DFT results

crystal & symmetry & system & method & remark & volume [Å³/atom] & experiment \\
\hline
Mo1 S1 Se1 & #186 & +1.5% (0001) biaxial strain & GFN1-xTB (tight binding) & doubtful: it relaxed to a cell whose proportions differ from the given one's by over 8% & 19.4 & - \\
Fe2P-type Pt2Ge & - & - & PET-OMAD-S (machine-learned potential) & - & 15.2 & - \\
ordered Sn0.25Ge0.25Si0.5O2 & #119 & - & rigid-ion Morse (force field) & - & 10.2 & - \\
Ba1 O6 Pb1 Zr2 & #25 & - & SevenNet-l3i5 (machine-learned potential) & - & 15.4 & - \\
Ga16 Ni3 Tm4 & #123 & - & PBE & - & 17.4 & - \\
ordered Zr0.5Ti0.5GeSi & #3 & -0.5% (001) biaxial strain & r²SCAN & - & 16.1 & - \\
hexagonal manganese telluride & - & nonmagnetic calculation & PBE & - & 17.8 & MnTe (P63/mmc): volume = 25.20 Å³/atom (diffraction) \\
Ge9Si & R3m & +2% uniaxial strain along [11-20] & Tersoff (force field) & - & 22.6 & - \\
N3 Nb1 Ta2 & #46 & - & WC & - & 11.3 & - \\
ordered TiPtGe0.5Si0.5 & #160 & +2% (11-20) biaxial strain & PBEsol & - & 17.3 & - \\
As3 Ga3 N4 Sb2 & #156 & - & r2SCAN+rVV10 & - & 17.1 & - \\
Ag1 Cu1 O1 & #67 & - & MACE-MPA-0 (machine-learned potential) & doubtful: it relaxed to a cell whose proportions differ from the given one's by over 8% & 15.8 & - \\
Ag1 Li1 Se1 & #129 & +1% (001) biaxial strain & PBE+D3(BJ) & - & 17.6 & - \\
rutile iron(II) fluoride & - & - & PBEsol & - & 12.0 & volume = 12.17 Å³/atom (diffraction) \\
Pb2GaTaN4 & P4mm & at 9 GPa & PBEsol & - & 13.8 & - \\
VMn2Sn & Fm-3m & - & r²SCAN & doubtful & 16.0 & - \\
Al3 In1 N6 Sc2 & #38 & +1% (001) biaxial strain & PBE & - & 10.5 & - \\
Bi2 Fe1 O6 Ru1 & #146 & -1.5% (0001) biaxial strain & PET-OMat-S (machine-learned potential) & - & 13.1 & - \\
silica & #182 & - & non-SCC DFTB (tight binding) & - & 14.7 & SiO2 (P3221): volume = 12.56 Å³/atom (298 K, diffraction) \\
C1 N3 Ti8 & #21 & +1.2% (001) biaxial strain & LDA & - & 12.5 & - \\
CaBrCl & P2/m & -1.2% biaxial strain in the (001) plane & PBEsol & - & 29.7 & - \\
VSiC2 & P3m1 & -1.6% biaxial strain in the (0001) plane & PBEsol & - & 10.6 & - \\
Ba2 F2 Fe2 O1 S2 & #139 & -1.2% uniaxial strain parallel to [001] & PET-OMat-S (machine-learned potential) & - & 18.9 & unstrained Ba2 F2 Fe2 O1 S2 (I4/mmm): volume = 18.03 Å³/atom (diffraction) \\
rock-salt scandium nitride & - & -0.8% uniaxial strain parallel to [110] & PBEsol & - & 11.1 & unstrained ScN (Fm-3m): volume = 11.39 Å³/atom (diffraction) \\
C1 Ge1 Sn2 & #156 & -1% uniaxial strain parallel to [0001] & PBE & - & 22.6 & - \\
CdI2-type hafnium diselenide & - & - & optB88-vdW & - & 25.7 & - \\
Ag7Cd & Cmmm & -1% biaxial strain in the (010) plane & PBEsol & - & 16.9 & - \\
ordered Ga0.5Al0.5P0.5Sb0.5 & #156 & - & PET-OMat-S (machine-learned potential) & - & 25.3 & - \\
dihafnium nitride & #136 & P = 4 GPa & MACE-MPA-0 (machine-learned potential) & - & 15.2 & - \\
ordered Cd0.8Zn0.2S0.4Te0.6 & #160 & - & PBE & - & 30.6 & - \\
Au1 Fe1 O1 S1 & #67 & - & PBE & - & 15.5 & - \\
Hf1 P1 Ru1 & #189 & -1% (11-20) biaxial strain & PBEsol & - & 14.4 & - \\